LTO La2NiO4 / PBE+U / density 6.75 g/cm³ [experimental value: La2NiO4 (Fmmm): density = 7.02 g/cm³ (powder, 298 K, from literature cell parameters, X-ray density)]
Bi2CdO6 in P-31m, #162 / r²SCAN+rVV10 / bulk modulus 58 GPa
Fe4Ni5Si3 in Imm2 / DFT (r2SCAN) / shear modulus 51 GPa / Young's modulus 142 GPa
Na5Hf2F13 in C2/m, #12 / DFT (r2SCAN) / bulk modulus 52 GPa
Ta2IrB2 in Pnnm, #58, nonmagnetic calculation / DFT (PBE) / density 15.90 g/cm³ / cohesive energy 7.94 eV/atom / states at Fermi level 0.41 per eV per atom
Ti2Al5Si in P4/mmm, #123 / DFT (r2SCAN) / net magnetic moment 0.00 μB per atom
cementite (Fe3C) in Pnma / DFT (r2SCAN) / largest atomic moment 2.04 μB / magnetisation 1.76 T [experimental value: saturation magnetisation = 1.24 T (cementite)]
Be(BF4)F in P2_12_12_1, #19 / DFT (r2SCAN) / calculated band gap 9.26 eV
ScHfTi2N5 in Cm, #8 / DFT (r2SCAN) / density 6.22 g/cm³ / cohesive energy 6.69 eV/atom
BaAg2SnS4 in I222, #23 / hybrid DFT (HSE06) / formation energy -0.90 eV per atom
CaSc2TiS6 in C2/m, #12 / hybrid DFT (HSE06) / calculated band gap 1.68 eV
SrCa(CO3)2 in Pmc21 / DFT (r2SCAN) / volume 12.3 Å³ per atom [experimental value: volume = 12.24 Å³/atom (diffraction)]
Na5V4O8 in P-3m1, #164 / DFT (r2SCAN) / volume 11.3 Å³ per atom
Sr2CaWO6 in R3m, #160 / DFT (r2SCAN) / net magnetic moment 0.00 μB per atom
BaCaFe2O5 in P4/m, #83 / DFT (r2SCAN) / density 5.10 g/cm³ / energy above competing phases 165 meV/atom / cohesive energy 5.30 eV/atom
Sr5As3H in P6_3/mcm, #193 / hybrid DFT (HSE06) / calculated least direct gap 1.31 eV